{"formula": "hexagonal Ni6Ge2Si", "sg": "P-62m, No. 189", "xc": "DFT (r2SCAN)", "remark": "doubtful: it includes the strain energy of another functional's geometry", "formation energy [eV/atom]": -0.38}
{"formula": "monoclinic GaAl3N2P2", "sg": "Pm, No. 6", "case": "+4.5% uniaxial strain along [001], other dimensions held", "xc": "DFT (LDA)", "calculated smallest direct gap [eV]": 0.491}
{"formula": "beta-plumbic oxide", "xc": "DFT (PBEsol)", "remark": "without LO-TO splitting", "highest zone-center phonon frequency [cm-1]": 624, "observed": "highest zone-centre phonon = 653 cm⁻¹ (Raman)"}
{"formula": "tetragonal NiAu3", "sg": "P4/mmm, No. 123", "xc": "DFT (r2SCAN)", "resistivity times mean free path, ρλ (along c) [10⁻¹⁶ Ω m²]": 10.16}
{"formula": "Mo", "sg": "Im-3m", "case": "+0.8% biaxial strain in the (111) plane", "xc": "OFR2", "resistivity times mean free path, ρλ (in the basal plane) [10⁻¹⁶ Ω m²]": 6.050, "resistivity times mean free path, ρλ (along c) [10⁻¹⁶ Ω m²]": 6.123, "energy relative to the unstrained cell [meV/atom]": 2.616, "mean in-plane stress, positive in tension [GPa]": 3.527}
{"formula": "AlB4N5", "sg": "I-4", "case": "+1.5% biaxial strain in the (001) plane", "xc": "hybrid DFT (HSE06)", "calculated smallest direct gap [eV]": 6.348}
{"formula": "trigonal BaCe2Se3", "sg": "P-3m1, No. 164", "xc": "optB86b-vdW", "density of states within about 0.2 eV of the Fermi level [states/eV per atom]": 2.861, "spin polarisation near the Fermi level [%]": 77.89, "largest spin moment on one atom [μB]": 0.924}
{"formula": "AgGaTe2", "sg": "I-42d", "xc": "PBEsol+D3(BJ)", "remark": "without LO-TO splitting", "highest zone-center phonon frequency [cm-1]": 221}
{"formula": "monoclinic AgZnScSe3", "sg": "Cm, No. 8", "xc": "DFT (PBEsol)", "mean electron effective mass [m_e]": 0.26}
{"formula": "rhombohedral BaSrCuGa", "sg": "R3m, No. 160", "xc": "vdW-DF3-opt1", "volume [Å³/atom]": 33.2}
{"formula": "trigonal SrMg2SbBi", "sg": "P3m1, No. 156", "xc": "WC", "mean electron effective mass [m_e]": 0.09}
{"formula": "rhombohedral ZrCoGe2Si2", "sg": "R3m, No. 160", "xc": "hybrid DFT (HSE06)", "calculated band gap [eV]": 0.00}
{"formula": "rhombohedral In7PAs5Sb", "sg": "R3m, No. 160", "xc": "PET-OMat-S (machine-learned potential)", "remark": "metallic, and in good metals electrons carry most of the heat; the lattice part leaves out scattering by electrons, so may be too high", "lowest optical phonon at the zone centre (negative if imaginary) [cm⁻¹]": 21.96, "mean lattice thermal conductivity at 300 K [W/(m K)]": 7.410, "lattice thermal conductivity across the c axis at 300 K [W/(m K)]": 7.874, "lattice thermal conductivity along the c axis at 300 K [W/(m K)]": 6.482, "mean lattice thermal conductivity at 300 K with a single isotope of each element [W/(m K)]": 7.421}
{"formula": "CaAg", "sg": "Cmcm", "xc": "DFT (r2SCAN)", "remark": "without LO-TO splitting", "highest zone-center phonon frequency [cm-1]": 178}
{"formula": "orthorhombic LaTi2CoIr", "sg": "Cmcm, No. 63", "xc": "DFT (PBEsol)", "formation energy [eV/atom]": -0.50}
{"formula": "hexagonal TeAsCl", "sg": "P63mc, No. 186", "xc": "DFT (LDA)", "mean electron effective mass [m_e]": 0.19}
{"formula": "rhombohedral Zr2Ir3In2", "sg": "R-3m, No. 166", "xc": "hybrid DFT (HSE06)", "elastic constant C33 [GPa]": 257.9, "elastic constant C44 [GPa]": 52.13, "Poisson's ratio (Hill average)": 0.331, "longitudinal speed of sound in a polycrystal [km/s]": 4.504, "transverse speed of sound in a polycrystal [km/s]": 2.265, "elastic Debye temperature [K]": 283.9}
{"formula": "orthorhombic Ga2NSb", "sg": "Pmc21, No. 26", "case": "+2.4% uniaxial strain along [100], other dimensions held", "xc": "DFT (PBEsol)", "lowest optical phonon at the zone centre (negative if imaginary) [cm⁻¹]": 39.86}
{"formula": "La3CoSb", "sg": "Pm-3m", "xc": "optB88-vdW", "density of states within about 0.2 eV of the Fermi level [states/eV per atom]": 0.880}
{"formula": "tetragonal Co2PtNi", "sg": "I4/mmm, No. 139", "case": "-1% biaxial strain in the (100) plane", "xc": "DFT (PBEsol)", "volume [Å³/atom]": 11.6}
{"formula": "cubic LiTaIrAl", "sg": "F-43m, No. 216", "xc": "DFT (LDA)", "bulk modulus [GPa]": 200}
{"formula": "Mg3BN3", "sg": "P63/mmc", "case": "+1.5% biaxial strain in the (0001) plane, other dimensions held", "xc": "rVV10", "energy relative to the unstrained cell [meV/atom]": 4.033, "mean in-plane stress, positive in tension [GPa]": 3.280}
{"formula": "triclinic ordered Al2Se0.5S2.5", "sg": "P1, No. 1", "xc": "PBE0", "volume [Å³/atom]": 22.7}
{"formula": "ScHf2Cu3", "sg": "P4/mmm", "case": "on the lattice of ScHf2Rh3", "xc": "DFT (LDA)", "density of states within about 0.2 eV of the Fermi level [states/eV per atom]": 1.110}
{"formula": "tetragonal LaLuCu2O2Se2", "sg": "P4mm, No. 99", "xc": "TASK", "calculated band gap [eV]": 2.19}
{"formula": "In7As2Sb5", "sg": "R3m", "case": "+0.75% uniaxial strain along [11-20]", "xc": "DFT (PBEsol)", "lowest optical phonon at the zone centre (negative if imaginary) [cm⁻¹]": 20.04}
{"formula": "Cd2HgSeTe2", "sg": "Imm2", "xc": "DFT (PBEsol)", "remark": "without LO-TO splitting", "highest zone-center phonon frequency [cm-1]": 168}
{"formula": "triclinic In4S2Te3Se", "sg": "P1, No. 1", "case": "-2% biaxial strain in the (010) plane", "xc": "DFT (PBEsol)", "energy relative to the unstrained cell [meV/atom]": 3.042, "mean in-plane stress, positive in tension [GPa]": -0.804}
{"formula": "tetragonal TaZnGaAl", "sg": "I-4m2, No. 119", "xc": "DFT (r2SCAN)", "resistivity times mean free path, ρλ (in the basal plane) [10⁻¹⁶ Ω m²]": 16.16, "resistivity times mean free path, ρλ (along c) [10⁻¹⁶ Ω m²]": 13.82}
{"formula": "orthorhombic TiMoP", "sg": "Pmmn, No. 59", "xc": "DFT (PBEsol)", "density of states within about 0.2 eV of the Fermi level [states/eV per atom]": 0.659, "shear modulus (Hill average) [GPa]": 90.04, "Young's modulus (Hill average) [GPa]": 235.8, "Drude plasma energy (mean over directions) [eV]": 4.095, "resistivity times mean free path, ρλ (mean over directions) [10⁻¹⁶ Ω m²]": 11.57, "Poisson's ratio (Hill average)": 0.309}
{"formula": "rhombohedral GaAl4As3Bi2", "sg": "R3m, No. 160", "xc": "B1WC", "calculated smallest direct gap [eV]": 0.356}
{"formula": "rhombohedral aluminium monoxycarbide", "sg": "R-3m, No. 166", "case": "+2% biaxial strain in the (11-20) plane", "xc": "MACE-MPA-0 (machine-learned potential)", "remark": "without LO-TO splitting", "highest zone-center phonon frequency [cm-1]": 633}